| Formula | Symmetry | System | Functional | Remark | Result | experimental value |
|---|---|---|---|---|---|---|
| cubic IrCo₃Ti₄P₄ | P4̄3m | - | TASK | - | calculated band gap 1.3 eV | - |
| hexagonal AlNb₂N | P6₃/mmc | +2.4% biaxial strain in (101̄0), no Poisson relaxation | DFT-r2SCAN | - | mean distance to the nearest neighbour 2.386 Å; shortest distance from N to its first shell of neighbours 2.212 Å; longest distance from N to its first shell of neighbours 2.225 Å | - |
| orthorhombic NbScLu₂O₇ | Cmcm | - | MACE-MPA-0 (machine-learned potential) | - | formation energy -3.4 eV/atom | - |
| rhombohedral Gd₂C | R3̄m | uniaxial [0001] strain of -3%, laterally clamped | DFT-HSE06 | - | magnetic moment 5.2 μB/atom | unstrained Gd2C (anti-CdCl2-type layered rhombohedral, R-3m): saturation moment per atom = 5.2 μB (single crystal, 2 K, vibrating sample magnetometry) |
| trigonal Al₃Ni₅ | P3m1 | FM | optPBE-vdW | - | volume 12 Å³/atom | - |
| GaAl3P3Bi | R3m | - | DFT-PBEsol | doubtful: the gap is so narrow that the bands may be inverted | electron effective mass 0.28 m_e | - |
| Fr2AgBr6 | Fm-3m | - | rSCAN | - | density of states within about 0.2 eV of the Fermi level 0.441 states/eV per atom | - |
| MgPd5AlGa | I4mm | - | PET-OMat-S (machine-learned potential) | - | shear modulus (Hill average) 49.81 GPa; Young's modulus (Hill average) 132.6 GPa; elastic constant C11 188.2 GPa; elastic constant C12 93.03 GPa; elastic constant C13 114.0 GPa; elastic constant C33 160.5 GPa | - |
| tetragonal Sn₂LaKO₆ | I4̄2m | +2% (001) biaxial strain | DFT-PBEsol | - | calculated band gap 1.4 eV | - |
| triclinic Ge₄RuP₄ | P1 | - | DFT-HSE06 | - | formation energy -0.3 eV/atom | - |
| monoclinic C₄Cl₆ | C2/m | at a pressure of 3 GPa | vdW-DF3-opt1 | - | volume 18 Å³/atom | - |
| orthorhombic CoHfSi | Pnma | - | optB88-vdW | - | calculated band gap 0.0 eV | - |
| Ge6SSe2Te3 | C2/m | at 1 GPa | HSE06@PBE | - | calculated smallest direct gap 0.489 eV | - |
| CoPtAl2 | P21 | - | HISS | - | calculated band gap 0.0 eV | - |
| n-butane (C₄H₁₀) | - | at a pressure of 4 GPa | DFT-PBEsol | - | electron effective mass 1.94 m_e | - |
| Ag4Co | Ibam | -0.75% uniaxial strain along [100] | DFT-PBEsol | - | volume 16 Å³/atom | - |